DFT results

As measured, unstrained LiZnP (half-Heusler, F-43m) has a band gap of 2.04 eV. HSE06@PBE gives half-Heusler LiZnP (+2.25% strain along [110], no Poisson relaxation) a theoretical band gap of 1.87 eV.
HSE06@PBE gives monoclinic CaBiO3 [No. 14] a theoretical band gap of 1.50 eV.
TPSS gives InBN2 [R32] (at 4 GPa) a theoretical band gap of 0.00 eV.
Measurements on C (Fd-3m) find a band gap of 5.3 eV (diamond, 298 K). DFT (PBE) gives cubic C [No. 227] a theoretical band gap of 4.12 eV.
HSE06+D3(BJ) predicts that a 2D slab of InGaSe2 (uniaxial strain εyy = +1.6%, y in-plane and ⊥ shortest lattice vector) (remark: doubtful: the step to a band edge, which was taken from another method's bands, may not hold here) has a theoretical band gap of 2.10 eV.
HSE06@PBE predicts that a 2D slab of BN (-1.5% in-plane biaxial strain) has a theoretical band gap of 5.59 eV.
GFN1-xTB (tight binding) gives orthorhombic HfTi3O8 [No. 21] (under an applied pressure of 16 GPa) a theoretical band gap of 1.52 eV.
HSE06@PBE predicts that orthorhombic HfWO5 [No. 31] has a theoretical band gap of 2.58 eV.
Measurements on unstrained TaNO (C2/m) find a band gap of 2.03 eV (powder, optical). RPBE predicts that gamma-TaNO (uniaxial [100] strain of +0.8%) has a theoretical band gap of 2.31 eV.
optB88-vdW predicts that orthorhombic SnGeSSe [No. 26] ((001) in-plane biaxial strain of -2%) has a theoretical band gap of 0.53 eV.
In the lab, MnZnTe2 (alloy, F-43m) shows an optical gap of 2.0 eV (UV-vis-NIR absorption edge). WC predicts that tetragonal MnZnTe2 [No. 115] has a theoretical band gap of 1.26 eV.
GW (G0W0@PBE) predicts that tetragonal ScInN2 [No. 123] (uniaxial [110] strain of -2%) has a theoretical band gap of 1.22 eV.